crystal	symmetry	system	functional	remark	calculated E_gap [eV]	lab value
tetragonal Fr₂RbNbTe₄	I4̄2m	(100) slab, 9.2-Å-thick slab	HSEsol	doubtful: the cells may differ in a second way, such as a distortion that only some of them made, so their differences needn't come from the stated change	1.93	-
Sr3SeTe2	Immm	-	GW (G0W0 from PBEsol)	-	2.84	-
monoclinic Ba₂GeBi₂	C2/m	(010) slab, 9.2-Å-thick slab	HSE06 hybrid DFT	-	0.32	-
rhombohedral NaCd₄As₃	R3̄m	(112̄0) slab, 11.1-Å-thick slab	r2SCAN+D3(BJ)	-	0.00	-
orthorhombic InSnGaTe₃	Fmm2	-	HISS	-	0.00	-
monoclinic Sb₄S₂SeTe₃	Cm	-	sX-LDA	-	0.61	-
monoclinic RhPoBr	C2/m	nanosheet, 1 ML	HSE12	-	2.45	-
rhombohedral Mg₄NiAu₂	R3̄m	(101̄0) slab, 6.4-Å-thick slab	vdW-DF-cx	-	0.00	-
Zr2ZnAl	-	(100) film, about 11 Å thick ({110} on the underlying tetragonal axes), with In for the outermost Al	HSE12s	-	0.00	-
tetragonal BeZnSn₂As₄	I4̄2m	(100) slab, 14.4-Å-thick slab	DFT (PBEsol)	-	0.00	-
HfAlC2	P4/mmm	(110) surface, 13.5 Å film	DFT-LDA	-	0.00	-
tetragonal Zr₂AgIn	P4/mmm	(110) slab, 8.8-Å-thick slab	HISS	-	0.00	-
Ca4Ag2ZnGa	R-3m	(11-20) surface, 12.8 Å film	HSE06 hybrid DFT	-	0.00	-
monoclinic RhNbO₄	P2/c	(001) slab, 7.7-Å-thick slab	DFT (PBEsol)	-	0.00	-
monoclinic Mg₂CdSe₃	Cc	-	DFT (PBEsol)	-	1.81	-
Y2Pd6Sb3	P-62m	-	HSE06 hybrid DFT	-	0.00	-
hexagonal LuAgSn	P6₃mc	-	optB88-vdW	-	0.00	-
LaAuAl	Imm2	(100) surface, 6.9 Å film	HSE06 hybrid DFT	-	0.00	-
Ag2CdGeS2Se2	Fmm2	-	SCAN0	-	1.99	-
Hg3STe2	I-4m2	(100) surface, 4.5 Å film	r2SCAN meta-GGA	-	1.08	-
Ta₂WMn	-	(100)-oriented film, approximately 9 Å thick, {110} in cubic notation, with iron replacing the outermost manganese	HSE12s+SOC	-	0.00	-
orthorhombic CoGe	Pnma	(001) slab, 6.0-Å-thick slab	r2SCAN meta-GGA	-	0.00	bulk CoGe (P213): band gap = 0 eV (metallic, no gap)
trigonal WAlO₄	P3̄m1	-	DFT (PBEsol)	-	2.83	-
tetragonal Hf₂CrN₃	I4/mmm	(001) slab, 6.6-Å-thick slab	DFT (PBEsol)	-	0.00	-